Calculated properties

crystal & space group & method & result & measured \\
\hline
Si$_5$O$_6$N$_4$H$_4$ & I$\bar{4}$, #82 & a learned potential, on a structure that the potential relaxed and DFT didn't & equilibrium volume V$_0$ from ML force field relaxation only (no DFT relaxation) 16.65 Å3/atom; MLIP formation energy (MLIP-relaxed structure, no DFT relaxation) -1.864 eV per atom; ΔE$_{MLIP}$ vs. competing phases (MLIP-relaxed, not DFT-relaxed) 46 meV per atom & - \\
Mn5ZrO8 & C2221 & r2SCAN & volumetric mass density 4.99 g/cm^3; E$_{hull}$ (compound itself excluded from the hull) 98 meV per atom; cohesive energy (E$_{coh}$) 5.47 eV per atom & - \\
MnFe & Pm$\bar{3}$m, #221 & r2SCAN & volumetric mass density 7.26 g/cm^3; cohesive energy (E$_{coh}$) 3.81 eV per atom; D(E$_F$) 0.521 per eV per atom & - \\
CuAl$_3$O$_6$ & P$\bar{1}$, #2 & r2SCAN & volumetric mass density 4.49 g/cm^3; E$_{hull}$ (compound itself excluded from the hull) 90 meV per atom; cohesive energy (E$_{coh}$) 5.72 eV per atom & - \\
BaCu$_3$Ga$_5$ & P2$_1$/m, #11 & r2SCAN & mean atomic volume 18 Å3/atom & - \\
BaIn$_2$BiSb & P2/m, #10 & r2SCAN+rVV10 & formation energy per atom -0.6 eV per atom & - \\
NaMnTe2 & R-3m & r2SCAN & volumetric mass density 5.10 g/cm^3; cohesive energy (E$_{coh}$) 2.93 eV per atom; D(E$_F$) 0.406 per eV per atom & NaMnTe2 (P3m1): density = 4.068 g/cm³ (single crystal, X-ray density, single-crystal X-ray diffraction) \\
Th3P4-type Sm$_3$S$_4$ & - & the Hubbard-I limit (on PBEsol, with multiplets scaled to measurement) & E(empty 4f) − E$_F$ 2.39 eV; lanthanide valence in the Hubbard-I approximation 2.7 & - \\